Within DFT (PBEsol), cubic CdO₂ is found to have a lowest ω_opt(Γ) (< 0 if imaginary) of 79.95 cm^-1, an average ε_∞ of 4.545, a zero-frequency electronic refractive index (directional average) of 2.132 and a n_e − n_o of 0.000.

GeIr₆SiTa in No. 174 was studied in MACE-MPA-0 (machine-learned potential) (remark: without LO-TO splitting), where its highest optical phonon frequency at Γ equals 260 cm^-1.

Within r2SCAN+rVV10, GaLi₂Pt in No. 216 is found to have a D(E) averaged from about 0.2 eV below to about 0.2 eV above E_F of 0.320 states/eV per atom and a mean Fermi velocity ⟨v_F⟩ of 9.113 10⁵ m/s.

In the lab, I2Pb (P63mc) shows a volume of 41.84 Å³/atom (diffraction). Within rVV10, 4H-I₂Pb in No. 186 is found to have an atomic volume of 42.8 A^3/atom.

As measured, unstrained Cu3TeS3Cl (R3m) has a volume of 20.25 Å³/atom (diffraction). Cu3TeS3Cl in R3m (+2% biaxial strain in the (0001) plane) was studied in DFT (PBEsol), where its atomic volume equals 19.9 A^3/atom.

VNbO4 in Cmmm (+1.5% biaxial strain in the (001) plane) was studied in DFT (PBEsol), where its net magnetization equals 0.30 μ_B/atom.

forsterite (Mg₂O₄Si) ([100] axis strained by -4.5%, remaining dimensions unchanged) was studied in DFT (PBEsol), where its orientationally averaged effective hole mass (harmonic average) equals 1.931 m0, its strain-induced change in total energy equals 14.59 meV per atom and its tension-positive uniaxial stress equals -9.883 GPa.

S₂W in No. 194 (under uniaxial strain of +3% in the [1-100] direction) was studied in PET-OMat-S+D3(BJ) (machine-learned potential), where its lowest ω_opt(Γ) (< 0 if imaginary) equals 21.59 cm^-1.